{"compound": "CsAg2Cl3 (cesium silver chloride)", "space_group": "Immm", "method": "WC", "remark": "without LO-TO splitting", "maximum zone-center phonon frequency (no LO-TO splitting) [cm^-1]": 231}
{"compound": "BaCrNiAs2 (barium chromium nickel arsenide)", "space_group": "I-4m2", "system": "at 4 GPa", "method": "r²SCAN", "remark": "doubtful", "volumetric change [%]": -5.312}
{"compound": "rock-salt MgO", "method": "GGA-PBEsol", "remark": "without LO-TO splitting", "maximum zone-center phonon frequency (no LO-TO splitting) [cm^-1]": 386, "measured": "highest zone-centre phonon 401 cm⁻¹ (rocksalt, powder, IR absorption)"}
{"compound": "In4Au4BiSb3", "space_group": "P-43m", "method": "LDA", "softest optical mode frequency at q = 0 (negative if unstable) [cm^-1]": 36.15}